Computed values

We ran GGA-PBEsol on willemite-II Si3N4 (I-43d) (+2% biaxial strain in the (001) plane, other dimensions held) (remark: without LO-TO splitting) and found that its highest zone-center phonon is 876 cm⁻¹. Experiment gives unstrained Si3N4 (beta, P63/m) a highest zone-centre phonon of 1045 cm⁻¹ (ceramic, 300 K, micro-Raman).

When 2H-tungsten diselenide (P63/mmc, hexagonal) (under biaxial strain of +1% in the (0001) plane) is calculated with GFN1-xTB (tight binding) (remark: without LO-TO splitting), the highest zone-center phonon is 307 cm⁻¹. As measured, unstrained WSe2 (P63/mmc) has a highest zone-centre phonon of 310 cm⁻¹ (resonant Raman scattering).

We ran MACE-MPA-0 (machine-learned potential) on YIn2GaSb4 (Pmm2) (remark: without LO-TO splitting) and found that its highest zone-center phonon is 160 cm⁻¹.

When silica (P6322, hexagonal) (6 GPa) is calculated with Tersoff (force field) (remark: without LO-TO splitting), the highest zone-center phonon is 1316 cm⁻¹. Measurements on SiO2 (rutile (stishovite), P42/mnm) at ambient pressure find a highest zone-centre phonon of 967 cm⁻¹ (Raman scattering).

We ran GGA-PBEsol on R8 Si (R-3) (remark: without LO-TO splitting) and found that its highest zone-center phonon is 482 cm⁻¹. Experiment gives Si (diamond, Fd-3m) a highest zone-centre phonon of 15.56 THz, or 519 cm⁻¹ (Raman spectroscopy).

We ran GGA-PBE on GeSi3 (R3m, rhombohedral) (under biaxial strain of +1% in the (0001) plane) (remark: without LO-TO splitting) and found that its highest zone-center phonon is 471 cm⁻¹. When Si0.75Ge0.25 (diamond-type random alloy, Fd-3m) is measured, the highest zone-centre phonon is 502 cm⁻¹ (film, 300 K, Raman scattering).

When CdHgZnS3 (P3m1) is calculated with PBE+D3(BJ) (remark: without LO-TO splitting), the highest zone-center phonon is 323 cm⁻¹.

When Cs2BrI (P4/mmm, tetragonal) is calculated with BLYP (remark: without LO-TO splitting), the highest zone-center phonon is 70 cm⁻¹.

We ran SevenNet-0 (machine-learned potential) on InCuNi (P3m1, trigonal) (remark: without LO-TO splitting) and found that its highest zone-center phonon is 223 cm⁻¹.

When B1 sodium hydride is calculated with PBE+D3(BJ) (remark: doubtful; without LO-TO splitting), the highest zone-center phonon is 635 cm⁻¹. When it is measured, the highest zone-centre phonon is 500.3 cm⁻¹ (powder, zone-centre TO phonon).

We ran LDA on chalcopyrite CuInSe2 (I-42d) (at 1 GPa) (remark: without LO-TO splitting) and found that its highest zone-center phonon is 226 cm⁻¹. As measured, CuInSe2 (I-42d) at ambient pressure has a highest zone-centre phonon of 212 cm⁻¹ (unpolarised far-infrared reflectivity).

When Ni2MgO3 (P-3m1, trigonal) (under biaxial strain of -3% in the (0001) plane, other dimensions fixed) is calculated with PET-OMat-S (machine-learned potential) (remark: without LO-TO splitting), the highest zone-center phonon is 615 cm⁻¹.

When Pd6Ge2Si (P-6, hexagonal) is calculated with PET-MAD-S 1.6 (machine-learned potential) (remark: without LO-TO splitting), the highest zone-center phonon is 311 cm⁻¹.

We ran SevenNet-l3i5 (machine-learned potential) on AlCu2Ag (P3m1, trigonal) (remark: without LO-TO splitting) and found that its highest zone-center phonon is 263 cm⁻¹.

We ran GGA-PBEsol on CoIrRuTa (Pmmm, orthorhombic) (remark: without LO-TO splitting) and found that its highest zone-center phonon is 215 cm⁻¹.

When TiRu2Al (P4/mmm) (+3% uniaxial strain along [001], other dimensions held) is calculated with SevenNet-0 (machine-learned potential) (remark: without LO-TO splitting), the highest zone-center phonon is 310 cm⁻¹.

We ran GGA-PBEsol on AlInPSb (P-4m2, tetragonal) (ε = -3% along [100], all other strain components zero) (remark: without LO-TO splitting) and found that its highest zone-center phonon is 383 cm⁻¹.

When theta-tantalum nitride (P-6m2, hexagonal) is calculated with MACE-MPA-0 (machine-learned potential) (remark: without LO-TO splitting), the highest zone-center phonon is 447 cm⁻¹.

When KCsClI (R3m, rhombohedral) is calculated with GGA-PBE (remark: without LO-TO splitting), the highest zone-center phonon is 111 cm⁻¹.

When rock-salt titanium nitride is calculated with GGA-PBEsol (remark: without LO-TO splitting), the highest zone-center phonon is 537 cm⁻¹.

When cubic indium arsenide (F-43m, cubic) (uniaxial [111] strain of -1%) is calculated with PET-MAD-S 1.6+D3(BJ) (machine-learned potential) (remark: without LO-TO splitting), the highest zone-center phonon is 213 cm⁻¹. Experiment gives unstrained InAs (F-43m) a highest zone-centre phonon of 215 cm⁻¹ (polycrystal, far-infrared reflectivity).

We ran GGA-PBE on AlTiBi2O6 (P4/mmm, tetragonal) (remark: without LO-TO splitting) and found that its highest zone-center phonon is 646 cm⁻¹.

When KCaF3 (Pm-3m) is calculated with r²SCAN (remark: without LO-TO splitting), the highest zone-center phonon is 455 cm⁻¹.

When AlP (P63mc) (at 10 GPa) is calculated with GGA-PBE (remark: without LO-TO splitting), the highest zone-center phonon is 478 cm⁻¹.